Computed values

compound, symmetry, case, method, remark, result, measured
Ba₂AuAs, "R3̄m, rhombohedral", cell parameters taken from Ba₂AuP, HSE06, -, calculated energy gap 0.99 eV, -
ordered SnS₁.₂₅Se₀.₇₅, "Pm, monoclinic", -, OFR2, -, calculated smallest valence-to-conduction band gap at the same k-point 1.138 eV, "SnS1.25Se0.75 (alloy, P-3m1): optical gap 1.71 eV (300 K, piezoreflectance)"
Cs2CdZn2O4, C2/m, -, LDA, -, volume 16.7 A^3/atom, -
VAu₄, "C2/m, monoclinic", -, HSE06, -, calculated energy gap 0.00 eV, -
Hg₂MgTe₃, "Imm2, orthorhombic", -, PET-OMAD-S (machine-learned potential), -, E_f -0.35 eV atom⁻¹, -
HfTe, I41md, -, PET-OMat-S (machine-learned potential), without LO-TO splitting, highest Γ-point phonon frequency 182 cm^-1, -
TaNi₂Ga, "Fm3̄m, cubic", -, WC, -, electronic DOS in a window of about ±0.2 eV centered on the Fermi energy 0.551 states/eV per atom; average Fermi velocity 3.652 10⁵ m/s, -
In₂Ga₂AsSb₃, "Pmm2, orthorhombic", biaxially strained by +1% in the (100) plane, rev-vdW-DF2, -, strain energy 1.446 meV/atom; mean in-plane stress σ_∥ (positive = tensile) 0.803 GPa, -